{"compound": "monoclinic VMoSi4", "space_group": "P2", "method": "GGA-PBE", "calculated lowest unoccupied minus highest occupied band energy on the Brillouin-zone sampling grid (can exceed the band gap, 0 if smaller than 0.1 eV) [eV]": 0.00}
{"compound": "orthorhombic potassium tritelluride", "space_group": "Pnma", "system": "+2.25% biaxial strain in the (001) plane, other dimensions held", "method": "GGA-PBEsol", "remark": "doubtful: the k-points may have missed a band edge, or a crossing of bands", "calculated minimum direct band gap [eV]": 0.762}
{"compound": "monoclinic Ga2Al2As3Bi", "space_group": "Pm", "system": "+3% biaxial strain in the (001) plane, other dimensions held", "method": "GFN1-xTB (tight binding)", "strain energy Es [meV per atom]": 15.45, "mean in-plane stress (negative in compression) [GPa]": 2.929}
{"compound": "tetragonal CdNiPCl", "space_group": "I-4m2", "method": "LDA", "remark": "doubtful: it includes the strain energy of another functional's geometry", "E_form [eV/atom]": -0.05}
{"compound": "trigonal Ga3AlIn2N6", "space_group": "P31m", "system": "+1.5% uniaxial strain along [1-100]", "method": "mBJ", "harmonic mean of the directional hole effective masses [m₀]": 0.590}
{"compound": "tetragonal IrPdGe", "space_group": "P4/nmm", "method": "GGA-PBE", "density of states N(E) averaged over approximately EF ± 0.2 eV [states/eV per atom]": 0.699, "orientationally averaged unscreened plasma frequency [eV]": 4.409, "free-carrier plasma energy in the ab plane [eV]": 4.683, "unscreened plasma frequency along c [eV]": 3.802, "direction-averaged ρλ [10⁻¹⁶ Ω m²]": 10.89, "basal-plane ρλ [10⁻¹⁶ Ω m²]": 10.06}
{"compound": "anatase-type zirconia", "space_group": "I41/amd", "method": "PBE0@PBE", "calculated minimum direct band gap [eV]": 6.792, "measured": "ZrO2 (monoclinic, P21/c): smallest direct gap 5.3 eV (electron energy loss spectroscopy)"}
{"compound": "wurtzite gallium arsenide", "method": "rev-vdW-DF2", "cell volume per atom [A^3/atom]": 23.0, "measured": "GaAs (F-43m): volume 22.59 Å³/atom (diffraction)"}
{"compound": "SnGe", "space_group": "C2/m", "system": "+3% biaxial strain in the (010) plane", "method": "GFN1-xTB (tight binding)", "remark": "doubtful: it relaxed to a cell whose proportions differ from the given one's by over 8%; without LO-TO splitting", "highest-frequency Γ mode without LO–TO splitting [cm⁻¹]": 194}
{"compound": "MgZnO2", "space_group": "P-4m2", "method": "GGA-PBE", "cell volume per atom [A^3/atom]": 12.3}
{"compound": "tetragonal CsPbBr2Cl", "space_group": "P4/mmm", "system": "-1% biaxial strain in the (110) plane", "method": "HSE", "calculated minimum direct band gap [eV]": 1.796, "measured": "unstrained CsPbBr2Cl (alloy, Pnma): band gap 2.59 eV"}
{"compound": "monoclinic Co2ZnO3", "space_group": "C2/m", "system": "no spin", "method": "GGA-PBE", "cell length a [Å]": 12.92, "unit-cell parameter b [Å]": 2.961, "lattice parameter c [Å]": 2.961, "ρ [g/cc]": 6.966, "mean distance to the closest neighbouring atom [Å]": 2.010}
{"compound": "trigonal B2AlAsSb2", "space_group": "P3m1", "method": "GGA-PBEsol", "lowest zone-center optical phonon frequency (negative if imaginary) [cm⁻¹]": 67.97}
{"compound": "orthorhombic TaNb2C3", "space_group": "Immm", "method": "PET-MAD-S 1.6 (machine-learned potential)", "remark": "without LO-TO splitting", "highest-frequency Γ mode without LO–TO splitting [cm⁻¹]": 585}
{"compound": "tetragonal Sc2S2Se", "space_group": "I-4m2", "system": "at 6 GPa", "method": "r²SCAN", "calculated E_gap [eV]": 0.55}
{"compound": "tetragonal BaCaHf2O6", "space_group": "P4/mmm", "method": "GGA-PBEsol", "remark": "without LO-TO splitting", "highest-frequency Γ mode without LO–TO splitting [cm⁻¹]": 825}
{"compound": "orthorhombic Mo2CoNi", "space_group": "Pmmm", "method": "GGA-PBE", "cell length a [Å]": 2.641, "unit-cell parameter b [Å]": 3.744, "lattice parameter c [Å]": 5.283, "ρ [g/cc]": 9.837, "mean distance to the closest neighbouring atom [Å]": 2.620}
{"compound": "CuPt-ordered InGaP2", "space_group": "R3m", "system": "-1.2% biaxial strain in the (10-10) plane", "method": "GGA-PBE", "lowest zone-center optical phonon frequency (negative if imaginary) [cm⁻¹]": 61.71}
{"compound": "rhombohedral Bi2Se3", "space_group": "R-3m", "method": "GFN1-xTB (tight binding)", "polycrystalline shear modulus in the Voigt-Reuss-Hill approximation [GPa]": 17.03, "E_Hill [GPa]": 45.33, "single-crystal elastic constant C11 [GPa]": 83.21, "single-crystal elastic constant C12 [GPa]": 33.78, "single-crystal elastic constant C13 [GPa]": 32.73, "single-crystal elastic constant C33 [GPa]": 50.20, "measured": "Bi2Se3 (rhombohedral, R-3m): Young's modulus 58.6 GPa (298 K, 360 nm polycrystalline (001)-oriented film on sapphire, nanoindentation)"}
{"compound": "Fe2Co3Ni3", "space_group": "P-4m2", "system": "-0.8% biaxial strain in the (001) plane", "method": "MACE-MPA-0 (machine-learned potential)", "strain energy Es [meV per atom]": 0.896, "mean in-plane stress (negative in compression) [GPa]": -1.639}
{"compound": "hexagonal close-packed lithium", "system": "+3.6% biaxial strain in the (11-20) plane", "method": "MEAM (force field)", "cell volume per atom [A^3/atom]": 22.3, "measured": "unstrained Li (P63/mmc): volume 21.34 Å³/atom (78 K, diffraction)"}
{"compound": "rhombohedral ZrSeTe", "space_group": "R3m", "method": "GGA-PBEsol", "remark": "doubtful", "density of states N(E) averaged over approximately EF ± 0.2 eV [states/eV per atom]": 0.343}
{"compound": "orthorhombic Ta2TiNbO8", "space_group": "Imm2", "method": "GGA-PBE", "density of states N(E) averaged over approximately EF ± 0.4 eV [states/eV per atom]": 0.492, "spin polarization P close to the Fermi level [%]": 24.33}
{"compound": "orthorhombic V2TaMoO8", "space_group": "Cmmm", "system": "-2.25% uniaxial strain along [100]", "method": "GGA-PBE", "cell volume per atom [A^3/atom]": 10.9}